Calculated properties

We ran rigid-ion Morse (force field) on SnGeO4 (P21/c) (-1% biaxial strain in the (001) plane) and found that its V/N is 10 Å3/atom. We ran Vashishta (force field) on SiO2 (Pna21) (+1.5% biaxial strain in the (001) plane) and found that its V/N is 14 Å3/atom. Experiment gives unstrained SiO2 (P3121) a volume of 12.58 Å³/atom (diffraction). We ran PBEsol on In2GaAs3 (I-4m2) and found that its lattice parameter a is 4.198 angstrom, its unit-cell parameter c is 17.92 angstrom, its density ρ is 5.510 g/cm³ and its mean nearest-neighbour distance is 2.555 angstrom. We ran r2SCAN on monoclinic BaS2 (No. 15) (remark: doubtful) and found that its direction-averaged hole mass m_h (harmonic mean) is 1.554 m₀. When a sheet of CdSeMoO6 is calculated with r2SCAN, the conduction band minimum below the vacuum level is 5.1 eV. We ran r²SCAN+rVV10 on tetragonal TiCrN2 (No. 123) ((110) plane strained biaxially by +2.4%, remaining dimensions unchanged) and found that its N(E) within ~0.2 eV of E_F is 0.312 states/eV per atom, its mean Fermi velocity ⟨v_F⟩ is 5.925 10⁵ m/s, its spin polarization P close to the Fermi level is -16.21 % and its maximum site-projected spin moment is 2.674 μB. We ran RPBE on orthorhombic Fe2CoNiB2 (No. 42) ((001)-plane biaxial strain: +2.25%) and found that its magnetic moment per atom is 0.8 μB per atom. When hexagonal ordered Si0.5Sn0.5 (No. 186) ((0001) plane strained biaxially by +1%, remaining dimensions unchanged) is calculated with HSE06, the calculated energy band gap is 0.6 eV. When 3C-AlN ((001)-plane biaxial strain: +0.8%) is calculated with PBE (remark: without LO-TO splitting), the ω_max(Γ) is 631 cm-1. In experiments on AlN (F-43m), the highest zone-centre phonon is 646 cm⁻¹ (film, infrared spectroscopic ellipsometry). When rhombohedral In2PI (No. 160) is calculated with PET-OMAD-S+D3(BJ) (machine-learned potential), the Voigt–Reuss–Hill shear modulus is 11.21 GPa, the E_VRH is 29.26 GPa, the C11 is 52.33 GPa, the C12 is 19.49 GPa, the C13 is 8.95 GPa and the C33 is 47.44 GPa. We ran PBE+U on monoclinic Ca3RuCrO6 (No. 15) and found that its V/N is 12 Å3/atom. When monoclinic Hf2ZrS6 (No. 12) is calculated with PET-OMat-S+D3(BJ) (machine-learned potential), the wavenumber of the lowest-lying optical phonon at the Brillouin zone centre (negative if imaginary) is 55.73 cm-1.